Calculated properties

Task: estimate the r2SCAN+rVV10 result for Br2I4Sn3 in P-3m1.
Answer: lattice constant a 4.434 Å, lattice constant c 20.41 Å, density 4.889 g/cm³, mean distance to the nearest neighbour 3.104 Å, shortest distance from Br to its first shell of neighbours 3.004 Å and longest distance from Br to its first shell of neighbours 3.004 Å

Task: estimate the r²SCAN result for yttrium orthotantalate in Cmc2_1.
Answer: lattice constant a 3.853 Å, lattice constant b 15.13 Å, lattice constant c 5.414 Å, density 7.025 g/cm³, mean distance to the nearest neighbour 1.999 Å and shortest distance from Ta to its first shell of neighbours 1.877 Å
Experimentally, YTaO4 (phase not stated) has a density of 7.5 g/cm³ (Nb-activated phosphor).

Q: What does r²SCAN give for Cu5PtTaTi in Pmm2 (-2.4% isotropic strain within the (001) plane)?
A: The lattice constant a is 2.610 Å, the lattice constant b is 4.291 Å, the lattice constant c is 9.498 Å, the density is 11.58 g/cm³, the mean distance to the nearest neighbour is 2.595 Å and the shortest distance from Ta to its first shell of neighbours is 2.610 Å.

Q: What does HSE06+D3 give for C8H8O2Te2 in P-1 (+0.5% isotropic strain within the (001) plane)?
A: The lattice constant a is 4.108 Å, the lattice constant b is 5.957 Å, the lattice constant c is 10.46 Å, the density is 2.603 g/cm³, the mean distance to the nearest neighbour is 1.240 Å and the shortest distance from Te to its first shell of neighbours is 2.066 Å.

Q: What does GGA-PBEsol give for Fe3Ir4 in I4/mmm?
A: The lattice constant a is 2.686 Å, the lattice constant c is 24.85 Å, the density is 17.35 g/cm³ and the mean distance to the nearest neighbour is 2.546 Å.

Task: estimate the r2SCAN+D3(BJ) result for Bi3InTe6 in R3m.
Answer: lattice constant a 4.358 Å, lattice constant c 61.98 Å, density 7.365 g/cm³ and mean distance to the nearest neighbour 3.052 Å

Q: What does HSE06+D3 give for C6H4BrNO3 in P2_1/c (3 GPa)?
A: The lattice constant a is 6.604 Å, the lattice constant b is 10.33 Å, the lattice constant c is 9.472 Å, the density is 2.329 g/cm³, the mean distance to the nearest neighbour is 1.214 Å and the shortest distance from C to its first shell of neighbours is 1.074 Å.

Q: What does r²SCAN give for PbAg2GeO4 in I222 (at 16 GPa)?
A: The lattice constant a is 5.728 Å, the lattice constant b is 5.855 Å, the lattice constant c is 6.219 Å, the density is 8.910 g/cm³, the mean distance to the nearest neighbour is 1.964 Å and the shortest distance from Ag to its first shell of neighbours is 2.202 Å.

Task: estimate the r²SCAN result for CuV2 in Fmmm (+2.4% isotropic strain within the (001) plane).
Answer: lattice constant a 3.246 Å, lattice constant b 3.933 Å, lattice constant c 12.19 Å, density 7.061 g/cm³, mean distance to the nearest neighbour 2.550 Å and shortest distance from V to its first shell of neighbours 2.550 Å

Task: estimate the GGA-PBEsol result for AuGeLa in P6_3mc.
Answer: lattice constant a 4.478 Å, lattice constant c 7.935 Å, density 9.845 g/cm³ and mean distance to the nearest neighbour 2.780 Å
As measured, AuGeLa (P63mc) has a = 4.462, c = 8.161 Å (diffraction).

Q: What does GGA-PBEsol give for Sr2FeMoSe6 in Fm-3m?
A: The lattice constant a is 9.825 Å, the density is 5.609 g/cm³ and the mean distance to the nearest neighbour is 2.638 Å.

Q: What does r²SCAN give for BaSrRhGe in R3m?
A: The lattice constant a is 4.345 Å, the lattice constant c is 25.88 Å, the density is 4.717 g/cm³, the mean distance to the nearest neighbour is 2.886 Å, the shortest distance from Ge to its first shell of neighbours is 2.509 Å and the longest distance from Ge to its first shell of neighbours is 2.509 Å.

Q: What does r²SCAN give for Zr6FeBi2 in P-62m?
A: The lattice constant a is 7.926 Å, the lattice constant c is 3.653 Å, the density is 8.533 g/cm³ and the mean distance to the nearest neighbour is 2.854 Å.
In the lab, it shows a = 7.863, c = 3.717 Å (hexagonal Zr6CoAl2-type, 300 K, powder XRD).

Q: What does r²SCAN give for layered perovskite Sr2MoO4 in I4/mmm (-1% uniaxial strain along [001])?
A: The lattice constant a is 3.907 Å, the lattice constant c is 12.83 Å, the density is 5.683 g/cm³, the mean distance to the nearest neighbour is 2.126 Å, the shortest distance from Mo to its first shell of neighbours is 1.953 Å and the longest distance from Mo to its first shell of neighbours is 2.099 Å.
In experiments on unstrained Sr2MoO4 (I4/mmm), a = 3.918, c = 12.854 Å (powder X-ray diffraction).

Task: estimate the r²SCAN result for CrB-type vanadium monoboride (under uniaxial strain of -4.5% in the [010] direction).
Answer: lattice constant a 3.067 Å, lattice constant b 7.651 Å, lattice constant c 2.968 Å, density 5.888 g/cm³, mean distance to the nearest neighbour 1.996 Å and shortest distance from V to its first shell of neighbours 2.212 Å
When VB (Cmcm) is measured, a = 3.062, b = 8.05, c = 2.973 Å (295 K, diffraction, on the paper's own axes). When unstrained VB (Cmcm) is measured, the density is 5.6 g/cm³ (specific gravity).

Q: What does HSE give for Ge4P4Ru in P1?
A: The lattice constant a is 5.064 Å, the lattice constant b is 5.758 Å, the lattice constant c is 6.320 Å, the density is 5.297 g/cm³, the mean distance to the nearest neighbour is 2.335 Å and the shortest distance from P to its first shell of neighbours is 2.294 Å.